Task: estimate the DFT-PBEsol result for fcc Ir (space group Fm-3m).
Answer: cell volume per atom 14.0 Å³ per atom
Measurements on Ir (Fm-3m) find a volume of 14.15 Å³/atom (diffraction).

Q: What does DFT-PBEsol give for NiAs-type ScTe (space group P63/mmc) (+1.2% uniaxial strain along [0001])?
A: The cell volume per atom is 24.6 Å³ per atom.